First-principles data

Task: estimate the DFT (PBEsol) result for TiMn2Sn (100) (Ama2, No. 40) (thickness t = 8.8 Å) (remark: doubtful).
Answer: near-Fermi-level density of states (DOS, window half-width ≈ 0.2 eV) 1.045 states/eV per atom, DOS spin polarization near EF -6.20 % and max. atomic spin moment ms 2.345 μ_B

Q: What does PBE+rVV10L give for a freestanding sheet of Hf2ZrS6 (C2/m, No. 12) (number of layers: 2)?
A: The theoretical VBM–CBM gap is 1.05 eV.

Task: estimate the DFT (PBEsol) result for Cd3SeTe2 (010) (Imm2, No. 44) (thickness t = 6.9 Å).
Answer: E_vac − E_CBM 4.03 eV

Task: estimate the DFT (PBEsol) result for zirconium (Zr) (Fm-3m, No. 225).
Answer: near-Fermi-level density of states (DOS, window half-width ≈ 0.2 eV) 1.429 states/eV per atom and mean Fermi velocity ⟨vF⟩ 5.063 10⁵ m/s

Q: What does DFT (PBE) give for Al2GaP3 (Cmc21, No. 36)?
A: The heat of formation is -0.56 eV/atom.

Q: What does SevenNet-0 (machine-learned potential) give for KLaSi2O6 (Pmn21, No. 31)?
A: The volume per atom is 16.5 Å^3/atom.

Q: What does DFT (PBE) give for a neutral W-on-Al antisite (site 5 of 5) in WMoAl10 (P312) (36-atom cell)?
A: The near-Fermi-level density of states (DOS, window half-width ≈ 0.4 eV) is 0.253 states/eV per atom.

Q: What does SevenNet-0 (machine-learned potential) give for cotunnite hafnia (Pnma, No. 62)?
A: The volume per atom is 10.1 Å^3/atom.
In experiments on HfO2 (P21/c), the volume is 11.53 Å³/atom (diffraction).